First-principles data

Q: What does GGA-PBEsol give for AgPtCuAl5 [P4mm]?
A: The reflectance (589 nm) is 75.58 %, the 589 nm refractive index is 2.345, the extinction coefficient at 589 nm is 5.217 and the extinction coefficient at 193 nm is 1.868.

Q: What does GW (G0W0 from r²SCAN) give for CdPb3S2Se2 [R3m, no. 160] (ε_biax = -0.75% in the (11-20) plane)?
A: The calculated energy gap is 1.0 eV.

Q: What does r²SCAN give for WSiC2 [R3m, no. 160] (uniaxial strain ε = -0.8% along [1-100])?
A: The unit cell dimension c is 16.80 Å, the density is 8.452 g/cc, the average nearest-neighbor distance ⟨dNN⟩ is 1.926 Å, the minimum distance from Si to its nearest neighbors is 1.862 Å, the maximum distance from Si to its first-shell neighbors is 1.957 Å and the average transverse strain is 0.187 %.

Task: estimate the PET-OMat-S (machine-learned potential) result for titanium nitride [P63/mmc, no. 194] (pressure: 1.5 GPa).
Answer: atomic volume 10 Å³ per atom
When TiN (Fm-3m) at ambient pressure is measured, the volume is 9.49 Å³/atom (diffraction).

Q: What does GGA-PBEsol give for Cu2Ag5 [I4/mmm, no. 139]?
A: The lowest Γ-point phonon frequency excluding acoustic modes (imaginary reported as negative) is 58.86 1/cm.

Task: estimate the HSE06+D3(BJ) result for ZrSn2SeTe5 [P3m1, no. 156].
Answer: calculated energy gap 0.0 eV

Task: estimate the GGA-PBEsol result for TiKRbCl6 [I-4, no. 82] (remark: without LO-TO splitting).
Answer: top zone-centre optical mode 330 1/cm

Q: What does PBEsol+SOC give for CrHf5N6 [C2/m, no. 12] (remark: not the ground state)?
A: The near-Fermi-level density of states (DOS, window half-width ≈ 0.4 eV) is 0.514 states/eV per atom and the maximum site-projected spin moment is 0.001 Bohr magnetons.

Task: estimate the B3PW91 result for Mn2Cl2BrI [Cm] (spins parallel).
Answer: magnetic moment per atom 1.7 Bohr magnetons per atom

Task: estimate the GGA-PBEsol result for MnSrTeO6 [P312, no. 149].
Answer: mh* (harmonic average over directions) 3.686 m_e, isotropic shear modulus μ (Hill approximation) 50.52 GPa, VRH Young's modulus 130.8 GPa, c11 231.8 GPa, c12 104.4 GPa and c13 58.15 GPa

Task: estimate the GGA-PBEsol result for V6WSi [Pm-3] (remark: without LO-TO splitting).
Answer: top zone-centre optical mode 325 1/cm

Task: estimate the HSE12s result for In2Sr6O [Fm-3m, no. 225].
Answer: calculated energy gap 0.0 eV